Simulation summary

compound	symmetry	system	functional	calculated band gap [eV]	experiment
Ba3OsON4	I4/mcm	start: r²SCAN	GW (G0W0@r2SCAN)	2.59	-
PaIn3	Pm-3m, no. 221	-	r2SCAN	0.00	-
Os4Be2Si3	I4/mmm, no. 139	-	r2SCAN	0.00	-
TiTe2	P42/mnm	-	r2SCAN	0.00	TiTe2 (P-3m1): band gap 0 eV (metallic, no gap)
Tl4ZrO4	C2/m, no. 12	-	HSE06	2.07	-
Ag2BaSiTe4	I222, no. 23	-	HSE06	0.37	-
Cs4BSe2I3	C2/m	-	r2SCAN	3.80	-
XeO3	Pnma, no. 62	-	r2SCAN+D4	3.55	-